First-principles data

Calculations on ordered PbZr0.5Ti0.5O3 in Amm2, orthorhombic (at 15 GPa) with revTPSS yield a calculated minimum direct band gap of 2.179 eV.
With PBE+D3(BJ)+U, we obtain for LaCeBr6 in P-6, hexagonal (-1% uniaxial strain along [11-20]) a highest spin magnetic moment among all atomic sites of 0.991 μB.
Calculations on ordered Sn0.5Ge0.5Se2 in P2/m, monoclinic (+3% biaxial strain in the (100) plane, other dimensions held) with vdW-DF-cx (remark: doubtful) yield a DOS within ~0.2 eV of EF of 0.171 states/eV per atom.
Calculations on ordered Cd0.5Zn0.5S in P-4m2, tetragonal (-1% uniaxial strain along [110]) with LDA yield a lowest zone-center optical phonon frequency (negative if imaginary) of 64.62 1/cm, a direction-averaged optical dielectric constant of 6.368 and a long-wavelength index of refraction (isotropic average) of 2.524.
With GW (G₀W₀@PBEsol), we obtain for NbFeSb in F-43m (+3% uniaxial strain along [001]) a calculated minimum direct band gap of 0.812 eV.
Calculations on In5N2P3 in Imm2, orthorhombic (-2.25% uniaxial strain along [100]) with GGA-PBEsol yield a lattice constant a of 3.796 Å, a lattice constant b of 19.77 Å, a c of 5.499 Å, a volumetric mass density of 5.592 g cm⁻³, a nearest-neighbor distance averaged over all atoms of 2.307 Å and a shortest P–neighbor distance in the first coordination shell of 2.484 Å.
With r²SCAN, we obtain for Ru2CoNi2Si10 in R3m (at 8 GPa) a volume strain εV of -3.930 %.
With r²SCAN, we obtain for ordered RuGe0.25Si0.75 in R3, rhombohedral (-1.2% uniaxial strain along [0001]) a V/N of 13.3 Å3/atom.
Calculations on CaSbO3 in Pm-3m, cubic with LDA yield a ΔHf of -2.07 eV/atom.
With r²SCAN, we obtain for In2GaAl3As6 in P3m1, trigonal a V/N of 24.7 Å3/atom.
With GGA-PBE, we obtain for ZrSi4C5 in R3m, rhombohedral a volumetric mass density of 3.761 g cm⁻³, a nearest-neighbor distance averaged over all atoms of 1.926 Å, a lattice constant a of 3.184 Å, a c of 39.77 Å and an average nearest-neighbor distance at the 4-coordinate Zr site of 2.130 Å.
With GGA-PBE, we obtain for ordered Cd0.5Hg0.5S in P3m1, trigonal (-2.4% biaxial strain in the (10-10) plane) a V/N of 25.9 Å3/atom.
With GGA-PBE, we obtain for LuInO3 in R-3c, rhombohedral a mh* (harmonic average over directions) of 0.640 m₀.
With GGA-PBE, we obtain for zinc-blende BAs (-0.5% biaxial strain in the (001) plane) a calculated minimum direct band gap of 3.216 eV. Experiment gives unstrained BAs (zinc blende, F-43m) a smallest direct gap of 4.12 eV (300 K, spectroscopic ellipsometry).
Calculations on Cs2AgSbBr6 double perovskite (-1% biaxial strain in the (001) plane) with HSE06@PBE yield a calculated band gap Eg of 1.53 eV. When unstrained Cs2AgSbBr6 (double perovskite, Fm-3m) is measured, the band gap is 1.64 eV (indirect).
With GGA-PBEsol, we obtain for ordered SrZr0.5Ti0.5O3 in I4/m, tetragonal (+5.4% shear strain between [100] and [001]) a nearest-neighbor distance averaged over all atoms of 2.093 Å, a shortest O–neighbor distance in the first coordination shell of 1.952 Å and a longest O–X distance (X = first-shell neighbor) of 2.093 Å.